Computed values

Crystal & Space group & System & Functional & Remark & Result & measured \\
\hline
AlGa$_{2}$Mn$_{3}$ & Cmmm & shear strain of +1.5% between the [010] and [001] directions & GGA-PBEsol & - & lowest optical phonon at the zone centre (negative if imaginary) 161.3 cm⁻¹ & - \\
Ni$_{5}$Ta & P$\bar{6}$2m & uniaxial strain ε = -3% along [0001] & MACE-MPA-0 (machine-learned potential) & - & energy relative to the unstrained cell 9.693 meV/atom; uniaxial stress, positive in tension -8.764 GPa & - \\
CdBeSe$_{2}$ & P$\bar{4}$m2 & in the unit cell of BeZnSe$_{2}$ & GGA-PBEsol & - & lowest optical phonon at the zone centre (negative if imaginary) 62.37 cm⁻¹; mean electronic relative permittivity 7.058; long-wavelength refractive index (mean over directions) 2.657; birefringence (extraordinary less ordinary index) 0.020 & - \\
Al$_{3}$GaLa & Fmm2 & - & PBEsol+U & - & density of states within about 0.4 eV of the Fermi level 0.465 states/eV per atom & - \\
NiIrZrSi$_{2}$ & I$\bar{4}$m2 & - & SCAN & - & density of states within about 0.2 eV of the Fermi level 0.518 states/eV per atom & - \\
HgSn$_{3}$Pb$_{2}$S$_{6}$ & Cm & - & SevenNet-l3i5 (machine-learned potential) & - & shear modulus (Hill average) 14.31 GPa; Young's modulus (Hill average) 36.81 GPa; Poisson's ratio (Hill average) 0.286; longitudinal speed of sound in a polycrystal 2.774 km/s; transverse speed of sound in a polycrystal 1.518 km/s; elastic Debye temperature 170.2 K & - \\
ZnCuZrHf & P4mm & - & HSE06 hybrid DFT & - & calculated band gap 0.0 eV & - \\
Ni$_{2}$V & Cmcm & - & DFT-LDA & - & net magnetic moment 0.1 μB per atom & - \\
TiTa$_{2}$B$_{6}$ & P6/mmm & - & SCAN & - & formation energy -0.8 eV per atom & - \\
ScB$_{2}$C$_{2}$ & I4/mcm & - & r2SCAN meta-GGA & - & resistivity at 300 K 20 μΩ cm & - \\
rhombohedral CsIrS₂ & R3̄m, no. 166 & - & HSE06 hybrid DFT & - & calculated band gap 2.3 eV & - \\
Mo$_{3}$N & P6$_{3}$22 & - & TM & - & formation energy -0.2 eV per atom & - \\
AlTe & R$\bar{3}$m & biaxial ε$_{∥}$ = +0.75%, (0001) plane & rev-vdW-DF2 & - & calculated smallest direct gap 1.206 eV & - \\
AlAuLa & C2/m & - & GGA-PBEsol & - & lowest optical phonon at the zone centre (negative if imaginary) 48.45 cm⁻¹; electron-phonon coupling constant λ 0.362; electrons' mean free path at 300 K 5.516 nm & - \\
NbNi2 & Fd-3m & - & HSE06 hybrid DFT & - & formation energy 0.0 eV per atom & - \\
Al$_{5}$In$_{2}$As$_{6}$Sb & R3m & - & r²SCAN+SOC & doubtful: it includes the strain energy of another functional's geometry & formation energy -0.5 eV per atom & - \\
Mo3GaC2 & P63/mmc & on the lattice of V3GaC2 & HSE06 hybrid DFT & - & density of states within about 0.4 eV of the Fermi level 0.509 states/eV per atom & - \\
AlIn$_{2}$Ti$_{3}$ & P4/mmm & - & MACE-MPA-0 (machine-learned potential) & - & formation energy -0.2 eV per atom & - \\
Al$_{3}$GaN$_{4}$ & P$\bar{4}$3m & biaxial ε$_{∥}$ = -0.75%, (111) plane & HSE06 hybrid DFT & - & calculated band gap 4.6 eV & Al0.75Ga0.25N (alloy, wurtzite, P63mc): band gap = 5.25 eV (film, 300 K, deep-UV photoluminescence) \\
PbCsBr$_{3}$ & R$\bar{3}$c & biaxial ε$_{∥}$ = +3%, (0001) plane & HSE06 hybrid DFT & - & calculated band gap 2.6 eV & - \\
NaICl$_{2}$ & R$\bar{3}$m & - & HSE03 & - & lowest optical phonon at the zone centre (negative if imaginary) -75.48 cm⁻¹ & - \\
CeSnO4 & P4/mmm & - & GGA-PBEsol & - & lowest optical phonon at the zone centre (negative if imaginary) -229.8 cm⁻¹ & - \\
Pd$_{5}$Ge & C2/m & - & AM05 & doubtful: it includes the strain energy of another functional's geometry & formation energy -0.3 eV per atom & - \\
Zr$_{2}$SiAsTe$_{2}$ & P$\bar{4}$m2 & biaxial ε$_{∥}$ = +1.5%, (001) plane & r²SCAN+D3(BJ) & - & lattice constant a 3.784 Å; lattice constant c 9.790 Å; density 6.406 g/cm³; mean distance to the nearest neighbour 2.820 Å; shortest distance from Zr to its first shell of neighbours 2.795 Å; longest distance from Zr to its first shell of neighbours 2.989 Å & - \\